We ran GFN1-xTB (tight binding) on GaAlP2 [R3m] and found that its atomic volume is 22 Å³/atom.
When GaSb is calculated with DFT (PBE), the atomic volume is 30 Å³/atom.
When ZnTa2O6 [C2, No. 5] is calculated with DFT (PBEsol), the atomic volume is 12 Å³/atom. In the lab, ZnTa2O6 (Pbcn) shows a volume of 11.32 Å³/atom (diffraction).
When AsF5 [I4/m, No. 87] is calculated with PBE+D3(BJ) (remark: doubtful), the atomic volume is 14 Å³/atom. In the lab, AsF5 (P63/mmc) shows a volume of 15.42 Å³/atom (diffraction).
We ran PBE+D3(BJ) on TaW2ZrS8 [Pmm2] and found that its atomic volume is 19 Å³/atom.
We ran DFT (PBEsol) on MoAl5 [P6_322, No. 182] and found that its atomic volume is 15 Å³/atom. Experiment gives it a volume of 15.43 Å³/atom (diffraction).
When ordered Ge0.375Sn0.375Si0.25 [Cm, No. 8] is calculated with PET-MAD-S 1.6 (machine-learned potential), the atomic volume is 28 Å³/atom.
When Al8Te2Se3S3 [P3m1] is calculated with DFT-LDA, the atomic volume is 24 Å³/atom.